First-principles data

Formula	Symmetry	System	Method	Rigidity modulus [GPa]	Elastic modulus [GPa]	experiment
monoclinic Na<sub>2</sub>CuAuO<sub>4</sub>	#13	-	r2SCAN+rVV10	34	90	-
Sc2Zr6In	P-6m2	-	r²SCAN	44	113	-
CsCl-type CaTl	#221	-	r²SCAN	20	51	-
tetragonal CrNi<sub>6</sub>Si	#123	-	r²SCAN	88	232	-
tetragonal Mo<sub>4</sub>NiH<sub>5</sub>	#87	-	r²SCAN	96	256	-
Mg2CdF6	R-3	-	r2SCAN+rVV10	23	59	-
tetragonal Na<sub>4</sub>SiS<sub>4</sub>	#137	-	PBE	14.3	37	-
orthorhombic CrCoNi<sub>3</sub>B<sub>5</sub>	#38	-	r²SCAN	144	370	-
orthorhombic MnBe<sub>3</sub>	#65	-	PBE	100	246	-
rock-salt InP	#225	-	r²SCAN	42	109	InP (F-43m): shear modulus = 34.3 GPa (isotropic average of measured elastic constants); InP (zincblende, F-43m): Young's modulus = 93.8 GPa (isotropic polycrystal average)
tetragonal Gd<sub>2</sub>Au<sub>2</sub>Cd	#127	-	r²SCAN	29	79	-
monoclinic CsBiO<sub>2</sub>	#14	-	r2SCAN+rVV10	13	36	-
CsNaTe3	Cmc21	no spin	r2SCAN+rVV10	4	11	-
C14 Laves phase ZrTc<sub>2</sub>	-	-	r²SCAN	34	98	-
tetragonal Mg<sub>6</sub>Ti<sub>8</sub>Nb<sub>4</sub>N<sub>17</sub>	#88	-	r²SCAN	158	386	-
Ni3Pd3In2Si	P-62m	-	r²SCAN	30	84	-
La5OsS3Cl	R3m	-	r²SCAN	26	68	-
tetragonal Rb<sub>2</sub>PaWO<sub>6</sub>	#139	-	r2SCAN+U	84	212	-
hexagonal GdGaAl	#194	-	r²SCAN	50	121	-
RbAuS3	C2/c	-	r2SCAN+rVV10	6	17	-
orthorhombic Mn<sub>2</sub>O<sub>3</sub>	#71	-	r²SCAN	65	174	-
cubic KAcFe<sub>2</sub>O<sub>6</sub>	#225	-	r2SCAN+U	98.1	246	-
Bi3O4Cl	C2/c	-	r2SCAN+rVV10	25	63	-
epsilon-Au<sub>3</sub>In	-	no spin	PBE	18	51	-